Calculated properties

CdHgSTe [Pmm2] (+0.5% biaxial strain in the (001) plane) was studied in DFT (PBE), where its lattice constant a equals 4.487 Å, its lattice constant b equals 4.498 Å, its lattice constant c equals 12.40 Å, its density equals 6.271 g/cm³, its mean distance to the nearest neighbour equals 2.704 Å and its shortest distance from S to its first shell of neighbours equals 2.605 Å.

Measurements on Cu2O (Pn-3m) find a = 4.26 Å (cubic) and a density of 6.15 g/cm³ (cuprite, from specific gravity). Cu2O [Pn-3m] was studied in DFT (PBE), where its lattice constant a equals 4.309 Å, its density equals 5.941 g/cm³ and its mean distance to the nearest neighbour equals 1.866 Å.

CaTi4S8 [R-3m] (-2% [11-20] uniaxial strain) was studied in DFT (PBE), where its lattice constant a equals 6.845 Å, its lattice constant c equals 20.52 Å, its density equals 2.957 g/cm³, its mean distance to the nearest neighbour equals 2.454 Å, its shortest distance from Ca to its first shell of neighbours equals 2.791 Å and its longest distance from Ca to its first shell of neighbours equals 2.794 Å.

Co3NiSi4 [R3] was studied in DFT (PBEsol), where its lattice constant a equals 6.215 Å, its lattice constant c equals 7.649 Å, its density equals 6.771 g/cm³, its mean distance to the nearest neighbour equals 2.306 Å, its shortest distance from Si to its first shell of neighbours equals 2.297 Å and its longest distance from Si to its first shell of neighbours equals 2.745 Å.

Within DFT (r2SCAN), ordered Ta0.5Nb0.5O2 [Pmmm] (+1.2% [010] uniaxial strain) is found to have a lattice constant a of 2.866 Å, a lattice constant b of 7.087 Å, a lattice constant c of 7.010 Å, a density of 7.880 g/cm³, a mean distance to the nearest neighbour of 2.013 Å and a shortest distance from Ta to its first shell of neighbours of 1.978 Å.

Within DFT (PBEsol), TiNbN2 [C2/m] (-0.75% [010] uniaxial strain) is found to have a lattice constant a of 10.08 Å, a lattice constant b of 3.010 Å, a lattice constant c of 5.304 Å, a density of 7.093 g/cm³, a mean distance to the nearest neighbour of 2.121 Å and a shortest distance from N to its first shell of neighbours of 2.081 Å.

Ti2W5 [Fmmm] (-1% [100] uniaxial strain) was studied in DFT (PBEsol), where its lattice constant a equals 3.115 Å, its lattice constant b equals 4.496 Å, its lattice constant c equals 31.22 Å, its density equals 15.42 g/cm³, its mean distance to the nearest neighbour equals 2.712 Å and its shortest distance from Ti to its first shell of neighbours equals 2.726 Å.

Cu2NiSn [Amm2] was studied in DFT (PBEsol), where its lattice constant a equals 4.252 Å, its lattice constant b equals 5.430 Å, its lattice constant c equals 9.213 Å, its density equals 9.507 g/cm³, its mean distance to the nearest neighbour equals 2.564 Å and its shortest distance from Cu to its first shell of neighbours equals 2.509 Å.

Within PBE+U, La2FeNiO6 [P21/c] is found to have a lattice constant a of 5.552 Å, a lattice constant b of 5.581 Å, a lattice constant c of 9.622 Å and a β of the conventional cell of 125.2 °.

As measured, Sr2ZnWO6 (P21/c) has a = 5.63, b = 5.606 Å (powder X-ray diffraction, on the paper's own axes). Sr2ZnWO6 [P21/c] (-1.5% [010] uniaxial strain) was studied in DFT (PBEsol), where its lattice constant a equals 5.631 Å, its lattice constant b equals 5.522 Å, its lattice constant c equals 9.743 Å, its density equals 6.985 g/cm³, its mean distance to the nearest neighbour equals 2.055 Å and its shortest distance from W to its first shell of neighbours equals 1.922 Å.

VTa2NbN4 [P3m1] was studied in DFT (r2SCAN), where its lattice constant a equals 3.119 Å, its lattice constant c equals 11.76 Å, its density equals 9.413 g/cm³, its mean distance to the nearest neighbour equals 1.936 Å, its shortest distance from Nb to its first shell of neighbours equals 1.984 Å and its longest distance from Nb to its first shell of neighbours equals 2.118 Å.

Within DFT-LDA, ordered Cd0.5Zn0.5Se [R3m] (+2% equibiaxial strain in (0001)) is found to have a lattice constant a of 4.171 Å, a lattice constant c of 19.93 Å, a density of 5.571 g/cm³, a mean distance to the nearest neighbour of 2.479 Å, a shortest distance from Cd to its first shell of neighbours of 2.589 Å and a longest distance from Cd to its first shell of neighbours of 2.605 Å.